Simulation summary

crystal  symmetry  method  volume [Å³ per atom]  measured
InAs  Pm-3m  PBE  22.9  InAs (F-43m): volume 27.79 Å³/atom (diffraction)
Zr3FeOs5  R-3m  PBE  16.6  -
triclinic Cu₅O₂(SeO₃)₂Cl₂  P1̄  r2SCAN+rVV10  13.8  Cu5O2(SeO3)2Cl2 (P21/c): volume 13.49 Å³/atom (diffraction)
tetragonal SrCa₂SnO  P4/mmm  r²SCAN  24.1  -
cubic TiO₂ (titanium dioxide)  Fd3̄m  r²SCAN  12.2  TiO2 (P42/mnm): volume 10.40 Å³/atom (diffraction)
rhombohedral NbSeBr  R3m  r2SCAN+D4  24.0  -
monoclinic ordered Rb₀.₅Na₀.₅InO₂  P2/m  r²SCAN  14.3  -
cubic Tl₂S (thallium(I) sulfide)  Fd3̄m  r2SCAN+rVV10  30.1  Tl2S (R3): volume 28.91 Å³/atom (diffraction)
orthorhombic Ba₂Fe₃O₆Te  Fmm2  r²SCAN  21.0  -
tetragonal Ce₂MgOs  P4/mmm  r²SCAN  24.3  -
triclinic CuFeF₇  P1̄  r²SCAN  11.9  -
Nb3CAs2  P63/mmc  PBE  15.5  -
hexagonal LuSF  P6₃mc  PBE  18.8  LuSF (R-3m): volume 18.72 Å³/atom (diffraction)
orthorhombic ordered Zr₀.₅Ti₀.₅NCl  Pmm2  PBE  20.9  -
monoclinic K₂NiMnCl₆  P2₁/c  r2SCAN+U  23.5  -
hexagonal SrBe₃O₄  P6̄2c  r²SCAN  10.2  volume 10.21 Å³/atom (diffraction)